First-principles data

cubic K3MoBr6 (space group Fm-3m) by GGA-PBE => calculated Eg 1.42 eV
tetragonal CsW2P2 (space group I4/mmm) by GGA-PBE (remark: doubtful) => DOS near EF (about ±0.2 eV) 0.141 states/eV per atom
monoclinic La2Lu2N3F3 (space group Pm) by GGA-PBEsol => mean atomic volume 15.4 Å³ per atom
NbTe2, sheet, on the lattice of MoTe2 by PW91 => DOS near EF (about ±0.2 eV) 1.223 states/eV per atom
hexagonal close-packed palladium by GFN1-xTB (tight binding) => mean atomic volume 15.9 Å³ per atom [expt.: Pd (Fm-3m): volume = 14.71 Å³/atom (diffraction)]
hexagonal SnO2 (tin(IV) oxide) (space group P6222), at a pressure of 6 GPa by GGA-PBE (remark: doubtful) => c-axis length 7.307 angstrom
Ba2MnSnO6 (space group P-3m1), +1% uniaxial strain along [0001], other dimensions held by GGA-PBE => mean nearest-neighbour distance 2.140 angstrom, shortest Sn nearest-neighbour distance 2.113 angstrom, distance from tin to the furthest atom in its first coordination sphere 2.113 angstrom
GeBi2Te4, sheet, +0.5% uniaxial strain in its plane, at right angles to a shortest lattice vector by GGA-PBE => strain energy Es 0.099 meV/atom, 2D uniaxial stress σ (positive in tension) 0.346 N/m
tetragonal RuCo7 (space group P4/mmm) by WC => DOS near EF (about ±0.2 eV) 1.435 states/eV per atom, spin polarisation near the Fermi level -28.00 %, maximum local spin moment 1.690 μ_B
alpha-BIBO (space group C2), +0.75% equibiaxial strain in (100) by mBJ (remark: doubtful) => hole effective mass mh* harmonically averaged over directions 1.570 mₑ
TaMoGeSi3 (space group Amm2), -0.75% biaxial strain in the (001) plane by GGA-PBE => DOS near EF (about ±0.2 eV) 0.265 states/eV per atom
monoclinic Mn3Ga (space group Pm), +0.75% equibiaxial strain in (001) by GGA-PBE => magnetization M 0.00 μB per atom [expt.: unstrained Mn3Ga (D022, I4/mmm): saturation moment per atom = 0.26 μB]
monoclinic ordered Sn0.125Si0.375Ge0.5 (space group Cm), Cm chemical order, 46% hetero-pairs by PW91 (remark: doubtful: it includes the strain energy of another functional's geometry) => energy relative to the Cm ordering with 42% unlike pairs -6.756 meV/atom
orthorhombic SrHfO3 (strontium hafnium oxide) (space group Imma) by r²SCAN (remark: doubtful: it includes the strain energy of another functional's geometry) => enthalpy of formation -3.74 eV per atom [expt.: SrHfO3 (Pnma): formation enthalpy = -426.26 kcal/mol (298 K)]
hexagonal MoHfS4 (space group P-6m2), with the lattice vectors of MoReS4 by LDA => DOS near EF (about ±0.2 eV) 0.191 states/eV per atom
tetragonal ordered Sn0.5Si0.5O2 (space group I41md) by SevenNet-0 (machine-learned potential) (remark: without LO-TO splitting) => top zone-centre optical mode 828 1/cm
hexagonal VGa2 (space group P6422) by GGA-PBE => DOS near EF (about ±0.2 eV) 0.913 states/eV per atom
cubic ordered Cd0.5Zn0.5Sc2O4 (space group F-43m), with the lattice vectors of CdZnIn4O8 by GGA-PBEsol (remark: without LO-TO splitting) => top zone-centre optical mode 582 1/cm
tetragonal Ag2GaVTe4 (space group I-4), uniaxial strain ∥ [001]: +2% by SevenNet-0 (machine-learned potential) => strain energy Es 0.733 meV/atom, σ (uniaxial, tension positive) 0.378 GPa
tetragonal BaCuGaP2 (space group I-4m2), [100]–[001] shear strain: +2.25% by PET-OMat-S (machine-learned potential) => strain energy Es 0.695 meV/atom, shear stress τ 0.463 GPa
orthorhombic Fe2CoCu (space group Pmmm) by PET-OMat-S (machine-learned potential) => enthalpy of formation 0.08 eV per atom
tetragonal LaCuHf2O6 (space group P4/mmm) by GGA-PBEsol (remark: doubtful) => hole effective mass mh* harmonically averaged over directions 3.197 mₑ
WC-type chromium monocarbide, -3% equibiaxial strain in (0001) by PW91 => calculated Eg 0.00 eV
orthorhombic CsAsI4 (space group Cmmm) by GGA-PBEsol => mean atomic volume 48.3 Å³ per atom
orthorhombic ordered PbZr0.5Hf0.5O3 (space group Amm2), with the lattice vectors of Pb2ZrTiO6 by GGA-PBEsol => calculated Eg 2.17 eV
MnGeO3 (space group R3c), -3.6% biaxial strain in the (0001) plane, other dimensions held by RPBE => maximum local spin moment 4.390 μ_B [expt.: unstrained MnGeO3 (orthopyroxene (enstatite type), Pbca): ordered moment = 4.27 μB (for Mn, 1.1 K, second Mn sublattice, neutron diffraction)]
orthorhombic SrCaTiSnO6 (space group Pmmm) by MACE-MPA-0 (machine-learned potential) => lowest optical-branch frequency at the BZ center (negative for an imaginary mode) -192.3 1/cm
wurtzite ZnO (space group P63mc) by GGA-PBEsol (remark: without LO-TO splitting) => top zone-centre optical mode 532 1/cm [expt.: highest zone-centre phonon = 552 cm⁻¹ (the silent B1 mode, at 10 K, by inelastic neutron scattering, on a single crystal)]
tetragonal LaAlO3 (lanthanum aluminum oxide) (space group I4/mcm), uniaxial strain ∥ [001]: +1% by GGA-PBE => avg. transverse strain εT -0.284 %
rock-salt AlAs (space group Fm-3m) by r²SCAN => enthalpy of formation -0.27 eV per atom [expt.: AlAs (F-43m): formation enthalpy = -120 kJ/mol, or -0.61 eV/atom (298 K, thermochemical tables)]
rhombohedral ordered Ba0.5Sr0.5FI (space group R-3m) by vdW-DF-C09 => calculated lowest direct bandgap 2.265 eV
hexagonal PdAgSn2Al2 (space group P-6m2) by r²SCAN => DOS near EF (about ±0.2 eV) 0.312 states/eV per atom